Simulation summary

According to GFN1-xTB (tight binding), bismuth(III) telluride [R-3m, #166] ((0001) biaxial strain, ε = +1.6%) (remark: without LO-TO splitting) has an ω_max(Γ) of 171 cm^-1. Experimentally, unstrained Bi2Te3 (R-3m) has a highest zone-centre phonon of 137.6 cm⁻¹ (4 K, Raman scattering).
At the rigid-ion Morse (force field) level, MgZnO2 [P-4m2] (+5.4% shear strain between [110] and [001]) (remark: without LO-TO splitting) shows an ω_max(Γ) of 666 cm^-1.
According to SCAN, B4 magnesia (-2.4% [1-100] uniaxial strain) (remark: without LO-TO splitting) has an ω_max(Γ) of 554 cm^-1. When unstrained MgO (rocksalt, Fm-3m) is measured, the highest zone-centre phonon is 396 cm⁻¹ (single crystal, 300 K, infrared spectroscopic ellipsometry).
At the SevenNet-0 (machine-learned potential) level, LuNi2Ga2C [I4/mmm, #139] (remark: without LO-TO splitting) shows an ω_max(Γ) of 605 cm^-1.